Calculated properties

MgLi2H4 (space group Pbam) by r2SCAN+rVV10 → shear modulus 32 GPa, Young's modulus 75 GPa
SrNi2P4 (space group Fddd) by r2SCAN → shear modulus 56 GPa, Young's modulus 145 GPa
Ca2BN2Cl (space group Pnma) by r2SCAN → shear modulus 28 GPa, Young's modulus 73 GPa
IrNi5 (space group C2/m) by r2SCAN → shear modulus 106 GPa, Young's modulus 276 GPa
TaTi4B6 (space group Cmmm) by r2SCAN → shear modulus 219 GPa, Young's modulus 504 GPa
Rh2O3(II)-type Al2O3 by r2SCAN → shear modulus 164 GPa, Young's modulus 406 GPa [measured: Al2O3 (R-3c): shear modulus = 163.2 GPa (295 K, Voigt-Reuss-Hill average of measured elastic constants), Young's modulus = 390 GPa (99.5% Al2O3 ceramic)]
GaInAsP (space group R3m) by r2SCAN → shear modulus 39 GPa, Young's modulus 99 GPa
D022 Pd3Ta (space group I4/mmm) by r2SCAN → shear modulus 92 GPa, Young's modulus 245 GPa
Ni3Ag3TeO8 (space group C2/m) by r2SCAN → shear modulus 28 GPa, Young's modulus 77 GPa